sodium tin arsenide NaSnAs (space group P6_3mc) by G0W0 with spin-orbit coupling => calculated electronic band gap 0.94 eV [experimental value: band gap = 0.65 eV (powder, diffuse reflectance)]
Ga3Te4Cl (space group Cm) by r2SCAN+rVV10 => largest principal effective mass of holes 4.78 m0, splitting between the top two valence bands at the VBM 1.57 eV, minimum CB to CB+1 separation ΔE_min around the CBM 0.50 eV, minimum splitting between the top two valence bands near the VBM 1.19 eV, magnitude of the exchange splitting of the conduction band edge 0.00 eV, depth of the highest opposite-spin valence state below the valence band maximum 0.00 eV
lutetium beryllium aluminum carbide LuBeAlC2 (space group P3m1) by r2SCAN+rVV10 => formation enthalpy -0.52 eV atom⁻¹
NSSc2 (space group P6_3/mmc) by DFT (PBEsol) => room-temperature resistivity 21.5 micro-ohm cm
ZrTaB2N (space group R3m) by DFT (r2SCAN) => ρ 9.93 g/cm^3, decomposition energy ΔE_d (compound minus competing phases) 125 meV per atom, cohesive energy E_c 7.31 eV atom⁻¹, DOS at the Fermi level 0.18 per eV per atom
B2F7Rb (space group P2/c) by hybrid DFT (HSE06) => calculated electronic band gap 10.27 eV
ClGaTe (space group Pnnm) by DFT (r2SCAN) => electron DOS mass 1.73 m0, effective electron mass m_n* in the direction of lowest mass 0.22 m0, heaviest principal electron mass 4.24 m0, energy separation to the next conduction band at the CBM 0.12 eV, hole DOS mass 0.70 m0, hole effective mass in the lightest direction 0.22 m0
Ag3ClI2 (space group Imm2) by r2SCAN+rVV10 => ρ 5.43 g/cm^3, decomposition energy ΔE_d (compound minus competing phases) 48 meV per atom, cohesive energy E_c 2.64 eV atom⁻¹
platinum aluminum phosphide Pt5AlP (space group P4/mmm) by DFT (r2SCAN) => magnetic moment per atom 0.00 Bohr magnetons per atom
palladium telluride Pd4Te3 (space group Pm-3m) by DFT (PBEsol) => magnetic moment per atom 0.00 Bohr magnetons per atom
Mg-Ag compound Mg3Ag (space group Fm-3m) by r2SCAN, from the optical spectrum => conduction-electron plasma energy 7.15 eV
FH2Li3 (space group Cmcm) by a symmetry test for piezoelectricity => abs(d_33) 0.0 pC/N, maximum thickness-extensional electromechanical coupling k_t² 0.0 %, piezoelectric charge coefficient d_33 along the direction of its maximum 0.0 pC/N, highest longitudinal piezoelectric stress constant 0.00 C/m2, maximum effective transverse piezoelectric coefficient e31,f 0.00 C/m2, maximum piezoelectric voltage constant g_33 0 mV m/N
barium magnesium fluoride Ba2MgF6 (space group I4/mmm) by r2SCAN, of the electrons alone => birefringence δ 0.011, refraction index 1.556
scandium titanium tantalum oxide ScTiTaO6 (space group P2_1/c) by r2SCAN, of the electrons alone, at long wavelengths => refraction index 2.269, birefringence δ 0.112
thallium indium selenide TlInSe2 (space group I4/mcm) by DFT (r2SCAN) => r2SCAN electronic dielectric constant 8.84
infinite-layer CaCuO2 by DFT (r2SCAN) => largest local moment 0.47 Bohr magnetons, absolute DOS spin polarization at E_F 0.0 % [experimental value: ordered moment = 0.51 μB (for Cu)]